Computed values

At the r2SCAN level, CaMg4Sc [F-43m] shows a mean atomic volume of 26 Å³/atom.
According to r2SCAN+D3(BJ), the lithium magnesium oxide LiMgO2 [P4/mmm] (pressurized to 10 GPa) has a mean atomic volume of 9 Å³/atom.
At the PBE level, the iron gallium telluride FeGa2Te4 [P-42m] (+2% (001) biaxial strain, out-of-plane dimension fixed) shows an average nearest-neighbor distance of 2.643 Å, a minimum first-shell distance around Te of 2.615 Å and a largest Te–ligand distance in the first coordination shell of 2.712 Å.
At the PBE level, the lead tin selenide PbSnSe2 [R-3m] shows a mean atomic volume of 29 Å³/atom.
According to PBE, the calcium hydride CaH2 [P42/mnm] (pressurized to 16 GPa) has a calculated bandgap energy of 1.4 eV.
According to MS2, rock-salt GeS [Fm-3m] has a mean atomic volume of 19 Å³/atom. When GeS (Pnma) is measured, the volume is 20.48 Å³/atom (diffraction).
According to EAM (force field), Ni3Fe [I4/mmm] has a mean atomic volume of 11 Å³/atom. Experimentally, Ni3Fe (Pm-3m) has a volume of 11.14 Å³/atom (diffraction).
At the PET-MAD-S 1.6 (machine-learned potential) level, the rubidium lithium rhodium bromide Rb2LiRhBr6 [P-3m1] shows an elastic stiffness constant C44 of 1.42 GPa and a ν (Hill average) of 0.329.
According to r2SCAN, Ag2PdSn intermetallic [Pm] (-0.5% (100) biaxial strain) has a largest Sn–ligand distance in the first coordination shell of 3.162 Å and an εzz (z normal to the (100) plane) of 0.677 %.
At the MACE-MPA-0 (machine-learned potential) level, zinc-blende GaAs [F-43m] (-2% uniaxial strain along [001]) shows a wavenumber of the lowest-lying optical phonon at the Brillouin zone centre (negative if imaginary) of 247.8 cm^-1.
At the PBE level, the calcium tin zirconium oxide CaSnZr2O6 [P4/mmm] (remark: doubtful) shows a direction-averaged hole mass mh (harmonic mean) of 1.569 m₀.
According to PBEsol, chalcopyrite AgGaS2 [I-42d] (pressurized to 2 GPa) has a lattice constant a of 5.611 Å, a lattice constant c of 10.38 Å, a calculated density of 4.914 g/cm3, an average nearest-neighbor distance of 2.323 Å, a minimum first-shell distance around Ag of 2.477 Å and a largest Ag–ligand distance in the first coordination shell of 2.477 Å. Experiment gives AgGaS2 (I-42d) at ambient pressure a = 5.757 Å. Experiment gives AgGaS2 (chalcopyrite, I-42d) at ambient pressure a density of 4.7 g/cm³ (298 K).